Simulation summary

| Formula | Symmetry | System | Method | Remark | Result | experiment |
|---|---|---|---|---|---|---|
| rutile-type CrO2 | - | - | r2SCAN | - | sound velocity, longitudinal 9.20 km s⁻¹; transverse speed of sound 5.01 km s⁻¹; TD 773 K | - |
| tetragonal BaTiO3 | - | - | r²SCANh | - | computed VBM–CBM gap 3.1 eV | band gap 3.3 eV |
| Er2CdS4 | Fd-3m | - | vdW-DF-cx | - | formation energy -1.7 eV/atom | - |
| calcite-type VBO3 | - | - | HSEsol | - | spin contribution to the V magnetic moment 1.58 Bohr magnetons | - |
| CaCu5-type LaNi5 | - | - | B3LYP | - | net magnetic moment μ 0.3 μ_B/atom | - |
| AgAsSe2 | R-3m | - | r²SCAN0 | - | formation energy -0.1 eV/atom | AgAsSe2 (phase not stated): formation enthalpy -54.4 kJ/mol (298 K, EMF) |
| NaVSi2O6 | C2/c | - | BEEF-vdW | - | formation energy -2.5 eV/atom | - |
| hexagonal MnPtGa | P6_3/mmc | - | optB88-vdW | - | formation energy -0.4 eV/atom | - |
| Sn4As3 | R-3m | - | PBEsol | the same as without the splitting, since it is a metal in PBEsol | highest Γ phonon frequency (with NAC) 165 cm-1 | - |
| CTGS (Ca3Ga3TaSi2O14) | - | - | r²SCAN+rVV10 | - | formation energy -3.0 eV/atom | - |
| pyrite FeS2 | Pa-3 | - | PBE+D3 | - | elastic stiffness coefficient c33 437 GPa; elastic stiffness coefficient c44 121 GPa; elastic stiffness coefficient c66 121 GPa | C44 109.4 GPa (single crystal, 300 K) |
| LiInS2 | Pna2_1 | at the r²SCAN equilibrium geometry | DD-r²SCANH with spin-orbit coupling | - | computed smallest valence-to-conduction band separation at the same k-point 4.04 eV | band gap 3.57 eV (orthorhombic, direct) |
| hexagonal Na3Sb | P63/mmc | - | r²SCANh | - | formation energy -0.6 eV/atom | formation enthalpy -219.5 kJ/mol (298 K) |
| K4Ge(P2S6)2 | C2/c | - | vdW-DF2 | - | length of lattice vector a 12.421 angstrom; unit-cell parameter b 7.964 angstrom; unit cell dimension c 23.890 angstrom; β 99.69 deg | - |
| CuB2O4 | I-42d | - | PBE+D3 | - | spin contribution to the Cu magnetic moment 0.64 Bohr magnetons | - |
| claudetite I (As2O3) | - | r2SCAN+rVV10 optimized structure | DD-RSH-CAM with spin-orbit coupling | - | computed smallest valence-to-conduction band separation at the same k-point 6.44 eV | band gap 4.0 eV (monoclinic) |
| Sr-åkermanite (Sr2MgSi2O7) | - | at the r²SCAN equilibrium geometry | HSE06 with spin-orbit coupling | - | computed smallest valence-to-conduction band separation at the same k-point 6.62 eV | - |
| magnetite (Fe3O4) | Fd-3m | - | r2SCAN | - | formation energy -1.6 eV/atom | formation enthalpy -1.6559 eV/atom (α, 298 K) |
| CoP2 | P2_1/c | - | HSE06 | - | formation energy -0.4 eV/atom | - |
| Ni2VGa | Fm-3m | - | LAK | - | formation energy -0.2 eV/atom | - |
| Bi12GeO20 | I23 | - | vdW-DF3-opt2 | - | computed VBM–CBM gap 2.4 eV | optical gap 3.0 eV (approximate absorption edge) |
| B4C | Cm | - | PBE0 | - | electronic part of the relative permittivity (εel) 6.42 | - |
| cubic Laves phase LaRh2 | - | - | RPBE | - | net magnetic moment μ 0.0 μ_B/atom | - |
| K3Cu3Th2S7 | Cmcm | - | rVV10 | - | length of lattice vector a 4.085 angstrom; unit-cell parameter b 14.034 angstrom; unit cell dimension c 24.877 angstrom | - |
| LaNi | Cmcm | - | PBE | - | formation energy -0.3 eV/atom | formation enthalpy -49.6 kJ/mol (CrB type) |
| paraelectric SbSI | - | r2SCAN+rVV10 optimized structure | G0W0@HSE06 | - | computed smallest valence-to-conduction band separation at the same k-point 2.70 eV | smallest direct gap 1.88 eV (paraelectric, along c, 298 K, E parallel to c, absorption edge) |
| Lu5In3 | P6_3/mcm | - | optB88-vdW | - | volume per atom 27 Å3/atom | - |
| KGaSnSe4 | I222 | - | BLYP | - | volume per atom 38 Å3/atom | - |
| La4Cu6MnS10 | P-1 | - | revTPSS | - | formation energy -1.2 eV/atom | - |
| ZnAl2O4 spinel | - | r2SCAN+rVV10 optimized structure | r2SCAN | - | electronic part of the relative permittivity (εel) 3.22 | - |
| Rb2CuCl4 | Cmce | - | r²SCAN+U+rVV10 | - | formation energy -1.6 eV/atom | - |
| ScAu2 | I4/mmm | - | revPBE | - | volume per atom 19 Å3/atom | - |